SevenNet-0 (machine-learned potential) run on Al4N2PSb (Pm), +0.5% uniaxial strain along [001] finished: volume = 16.5 Å³/atom
PBEsol run on KSnAs (P3m1) finished: volume = 31.0 Å³/atom; vs lab value: KSnAs (P63mc): volume 31.21 Å³/atom (diffraction)
r2SCAN run on triclinic Sn2CdZnP3As (P1), +1% biaxial strain parallel to (001) finished: volume = 24.9 Å³/atom
HISS run on B19 PdTi finished: volume = 15.3 Å³/atom; vs lab value: PdTi (Pm-3m): volume 16.08 Å³/atom (diffraction)
HSE06 run on hexagonal AlAuTi (P-62m) finished: volume = 16.4 Å³/atom
HSE06 run on tetragonal ZnFe2Y3 (P4/mmm) (remark: doubtful) finished: volume = 23.0 Å³/atom
PET-MAD-S 1.6 (machine-learned potential) run on rhombohedral Au6Nb2Ta (R-3m), pressure: 6 GPa finished: volume = 16.6 Å³/atom
PBEsol run on HfNb3S6 (R-3) finished: volume = 20.3 Å³/atom
r2SCAN+rVV10 run on tetragonal Al4CuAg3 (P4/mmm) finished: volume = 15.5 Å³/atom
SevenNet-l3i5 (machine-learned potential) run on monoclinic GaAl3Ca4O10 (C2/m) finished: volume = 12.1 Å³/atom
HSE06 run on tetragonal CdZnSe2 (P-4m2) finished: volume = 26.0 Å³/atom
r2SCAN run on cubic ZnNiPtHf (F-43m) finished: volume = 15.1 Å³/atom
vdW-DF3-opt2 run on tetragonal Al3In2P5 (I-4m2), pressure: 2 GPa finished: volume = 22.1 Å³/atom
LDA run on trigonal Al2GaP3 (P3m1), +3% uniaxial strain parallel to [0001] finished: volume = 20.4 Å³/atom
optPBE-vdW run on BeGePAs (I212121) finished: volume = 19.2 Å³/atom
HISS run on cubic HgNb3 (Pm-3n) finished: volume = 18.1 Å³/atom
PBEsol run on A15 IrNb3 finished: volume = 16.7 Å³/atom; vs lab value: volume 16.89 Å³/atom (diffraction)
PET-OMAD-S (machine-learned potential) run on triclinic AlAg2BTe3Se (P1) finished: volume = 25.3 Å³/atom
LDA run on orthorhombic HgMg3S3Te (Pmm2) finished: volume = 25.0 Å³/atom
r2SCAN+SOC run on monoclinic AlMg2Ba2 (C2/m) finished: volume = 35.6 Å³/atom
r2SCAN run on rhombohedral AlBN2 (R3m), pressure: 4.5 GPa finished: volume = 8.1 Å³/atom
r2SCAN run on monoclinic Fe2RuOsP8 (C2/m) finished: volume = 13.7 Å³/atom
r2SCAN run on orthorhombic GaV (Cmcm), -0.75% biaxial strain parallel to (001) finished: volume = 13.8 Å³/atom
HSE06 run on tetragonal PtPd2Sc3 (P4/mmm) finished: volume = 17.9 Å³/atom
PET-MAD-S 1.6 (machine-learned potential) run on monoclinic Pb4Se2STe (Cm), +1% uniaxial strain parallel to [001] finished: volume = 30.3 Å³/atom
PBEsol run on monoclinic GaIn2ScN4 (C2/m), +3% biaxial strain parallel to (010) finished: volume = 12.0 Å³/atom
SCAN+rVV10 run on rhombohedral Pb2SeBr2 (R-3m) finished: volume = 32.5 Å³/atom
PET-OMat-S+D3(BJ) (machine-learned potential) run on rhombohedral PtNa2I6 (R-3), +3% uniaxial strain parallel to [11-20] finished: volume = 33.6 Å³/atom
LDA run on orthorhombic CoGe (Pnma) finished: volume = 12.5 Å³/atom
r2SCAN+SOC run on trigonal VW3Si2C6 (P3m1), pressure: 10 GPa finished: volume = 11.3 Å³/atom
MACE-MPA-0 (machine-learned potential) run on tetragonal HfO2 (P4_2/nmc), +1.5% uniaxial strain parallel to [001] finished: volume = 11.4 Å³/atom; vs lab value: unstrained HfO2 (P21/c): volume 11.53 Å³/atom (diffraction)
SevenNet-l3i5+D3(BJ) (machine-learned potential) run on BeZnSeTe (R3m) finished: volume = 22.5 Å³/atom